First-principles data

| crystal | symmetry | system | lab value | method | remark | valence band maximum below the vacuum level [eV] |
|---|---|---|---|---|---|---|
| Ga2Al3P3As2 | Imm2 | (100) surface plane, 7.9 Å thick | - | r2SCAN meta-GGA | - | 5.74 |
| Cs2TiCl4Br2 | Imm2 | (110) surface, 18.0 Å film | - | HSE06 hybrid DFT | - | 6.90 |
| Si | - | (110) surface plane, 17.4-Å-thick slab passivated with hydrogen | - | DFT (PBE) | - | 4.65 |
| Al3Sb2P | Cmc2_1 | (100) surface plane, 12.5 Å thick | - | HSE06 hybrid DFT | - | 5.58 |
| SnGeSi4 | Imm2 | (100) surface plane, 6.0-Å-thick slab passivated with hydrogen | - | DFT (PBEsol) | - | 4.55 |
| β-cristobalite SiO2 | I-42d | (110) surface plane, 7.1 Å thick | SiO2 (amorphous): ionisation energy = 9.4 eV | HSEsol | - | 9.39 |
| GeSi2N4 | P2_1/m | (010) surface plane, 5.9 Å thick | - | HSE03 | - | 6.81 |
| In6Te3SeS2 | - | sheet | - | LAK | doubtful | 5.87 |
| CdHgS2 | - | (11-20) film, about 8 Å thick, with Te for the outermost S | - | HSE06 hybrid DFT | - | 5.95 |
| Al2PSb | P3m1 | (11-20) surface, 14.3 Å film | - | DFT (PBEsol) | - | 4.75 |
| 1T-HfSe2 | P-3m1 | sheet, 2 layers | - | HSE06@PBE | - | 5.89 |
| GaAlP2 | P3m1 | (11-20) surface plane, 7.7 Å thick | - | DFT (PBEsol) | - | 5.70 |
| monoclinic ZrO2 | P2_1/c | (010) surface plane, 10.4 Å thick | - | r2SCAN+rVV10 | - | 3.76 |
| MoSTe | Cm | 2D sheet, 3L | - | r2SCAN+rVV10+SOC | doubtful | 5.55 |
| B1 PbS | - | (001) surface plane, 5.9 Å thick | PbS (Fm-3m): ionisation energy = 5 eV (photoemission threshold) | HSE06@PBE | - | 4.70 |
| Y2O3 | R-3c | (0001) surface plane, 7.6 Å thick | - | DFT (PBE) | - | 3.99 |
| SnO | Pmn2_1 | 2D sheet, 2L | SnO (P4/nmm): ionisation energy = 4.65 eV (film, p-type, measured in air, photoelectron spectroscopy in air) | HSE06@PBE | - | 5.78 |
| Zn2STe | P3m1 | (11-20) surface plane, 4.0 Å thick | - | r2SCAN+D3(BJ) | - | 6.10 |
| antifluorite Rb2S | Fm-3m | (111) surface, 9.0 Å film | - | r2SCAN meta-GGA | - | 3.00 |
| AgInTe2 | R3m | (11-20) surface, 6.6 Å film | - | revPBE | - | 4.47 |
| InS | P6_3/mmc | 2D sheet, 3L | - | PBE+D3 | - | 6.11 |
| Cd4SSeTe2 | R3m | (11-20) surface, 6.6 Å film | - | DFT (PBEsol) | - | 5.48 |
| chalcopyrite AgAlSe2 | I-42d | (110) surface plane, 10.4 Å thick | - | DFT (PBEsol) | - | 5.81 |
| Bi3AsSe6 | Cm | sheet, 2 layers | - | PBE+D3(BJ) | doubtful | 5.54 |
| GeTe | - | 2D sheet | - | DFT (PBE) | - | 4.24 |
| SnPtS2Se2 | P2/m | 2D sheet, 2L | - | HSE06@PBE | - | 6.33 |
| NaBeAs | P6_3/mmc | (11-20) surface plane, 9.6 Å thick | - | SCAN | - | 4.76 |
| zinc-blende GaN | - | (110) surface plane, 9.7 Å thick | GaN (P63mc): ionisation energy = 7.5 eV (p-type; sum of electron affinity and band gap) | PW91 | - | 5.85 |
| beta-NaFeO2-type LiInSe2 | - | (010) surface plane, 4.2 Å thick | - | HSE06@PBE | - | 6.80 |
| GaAlS3 | C2/m | (010) surface plane, 3.6 Å thick | - | DFT (PBEsol) | - | 5.66 |
| CdTe | - | (110) surface plane, 11.7 Å thick | ionisation energy = 5.78 eV ((110) face) | DFT-LDA | - | 5.49 |
| SnSi4C3Ge2 | R3m | (11-20) surface plane, 3.5 Å thick | - | DFT (PBE) | - | 4.63 |